Computed values

When CaSiN2 (Pbca) is measured, the optical gap is 4.5 eV (at an unstated temperature, by diffuse reflectance).
Task: estimate the DD-r2SCANH result for orthorhombic CaSiN2 (with r2SCAN cell and atomic positions).
Answer: calculated band gap 5.56 eV

Task: estimate the DFT-PBE result for SrO2H2 (space group Pnma, no. 62).
Answer: volume 12.1 Å³ per atom

In the lab, TiMnO3 (R-3) shows a volume of 10.89 Å³/atom (diffraction).
Task: estimate the DFT-PBEsol result for pyrophanite (TiMnO3).
Answer: volume 10.5 Å³ per atom

Q: What does DFT (LDA) give for KAsSe2 (space group Cc, no. 9)?
A: The energy of formation is -0.58 eV per atom.

Experimentally, SrClF (P4/nmm) has a C11 of 93.8 GPa (ultrasonic and Brillouin scattering) and a C12 of 29.6 GPa (ultrasonic and Brillouin scattering).
Task: estimate the HSEsol result for PbFCl-type SrClF.
Answer: isotropic shear modulus 28.2 GPa, isotropic Young's modulus 72.4 GPa, isotropic Poisson's ratio 0.285, elastic constant C11 97.1 GPa, elastic constant C12 29.6 GPa and elastic constant C13 43.2 GPa

When TeO2 (P41212) is measured, a = 4.81, c = 7.613 Å (paratellurite, tetragonal).
Q: What does DFT-PBE give for paratellurite (TeO2)?
A: The lattice constant a is 4.988 Å and the lattice constant c is 7.646 Å.

Q: What does B3LYP give for SmNaP2S6 (space group P2_1/c, no. 14) (with r2SCAN cell and atomic positions) (remark: 4f levels left out)?
A: The calculated least direct gap is 4.27 eV.

Experiment gives Na2Ta4O11 (R-3c) a band gap of 4.3 eV (powder).
Q: What does LC-ωPBE give for sodium tantalum oxide (Na2Ta4O11) (space group R-3c, no. 167) (with r2SCAN cell and atomic positions)?
A: The calculated band gap is 10.51 eV.

As measured, Na2Ti6O13 (C2/m) has a volume of 12.20 Å³/atom (diffraction).
Task: estimate the r2SCAN0 result for sodium titanium oxide (Na2Ti6O13) (space group C2/m, no. 12).
Answer: volume 12.0 Å³ per atom

Q: What does DFT-r2SCAN give for Na3Li(SO4)2·6H2O (space group R3c, no. 161)?
A: The bulk modulus is 34 GPa.

Task: estimate the PET-OMATPES (a learned potential that was trained on r2SCAN), at its own relaxed structure and not DFT's result for the Rh-Sn compound RhSn2 (space group I4/mcm, no. 140).
Answer: energy of formation -0.35 eV per atom

When SnMnPd2 (Fm-3m) is measured, the ordered moment is 4.23 μB (for Mn, magnetic and neutron diffraction study).
Task: estimate the PBE+D3 result for full-Heusler SnMnPd2.
Answer: spin moment of Mn 3.89 μB

As measured, LaPt (Cmcm) has a formation enthalpy of -199 kJ/mol (298 K, high temperature calorimetry).
Task: estimate the vdW-DF3-opt2 result for the La-Pt compound LaPt (space group Cmcm, no. 63).
Answer: energy of formation -1.19 eV per atom

When SnPtMn (F-43m) is measured, the ordered moment is 3.52 μB (cubic half-Heusler, for Mn, 2 K, powder neutron diffraction).
Task: estimate the SCAN result for half-Heusler SnPtMn.
Answer: spin moment of Mn 4.09 μB

Task: estimate the r2SCAN+rVV10 result for perovskite FeYO3 (remark: without LO-TO splitting).
Answer: top optical phonon 633 cm⁻¹

Task: estimate the optB86b-vdW result for V2GeC (space group P63/mmc).
Answer: elastic constant C33 288 GPa, elastic constant C44 155 GPa and elastic constant C66 84.4 GPa

Q: What does r2SCANh give for Gd2CuO4 (space group I4/mmm)?
A: The energy of formation is -2.89 eV per atom.

Task: estimate the B3LYP result for the Ho-Ir compound HoIr (space group Pm-3m, no. 221) (remark: 4f moments left out).
Answer: spin moment of Ir 0.28 μB

Q: What does r2SCAN0 give for UB4 (space group P4/mbm)?
A: The spin moment of U is 2.25 μB.

Measurements on FeGa3 (P42/mnm) find a = 6.266, c = 6.559 Å (Guinier X-ray powder diffraction).
Q: What does DFT-PBEsol give for the Fe-Ga compound FeGa3 (space group P4_2/mnm, no. 136)?
A: The lattice constant a is 6.179 Å and the lattice constant c is 6.465 Å.

When NiS (R3m) is measured, the formation enthalpy is -82 kJ/mol (millerite, 298.15 K).
Task: estimate the PET-OMat (a learned potential that was trained on PBE), at its own relaxed structure and not DFT's result for millerite (NiS) (space group R3m, no. 160).
Answer: energy of formation -0.34 eV per atom

Q: What does r2SCAN+D3, Reuss's bound, as under hydrostatic pressure give for body-centered orthorhombic BeH2?
A: The bulk modulus is 28 GPa.

As measured, RuIn3 (P42/mnm) has a = 7.003, c = 7.247 Å (diffraction).
Q: What does AM05 give for the Ru-In compound RuIn3 (space group P4_2/mnm, no. 136)?
A: The lattice constant a is 6.976 Å and the lattice constant c is 7.231 Å.

When FeGe (P213) is measured, the saturation moment per atom is 0.5 μB (cubic B20).
Task: estimate the BEEF-vdW result for B20 FeGe (space group P213).
Answer: net moment 0.57 μB per atom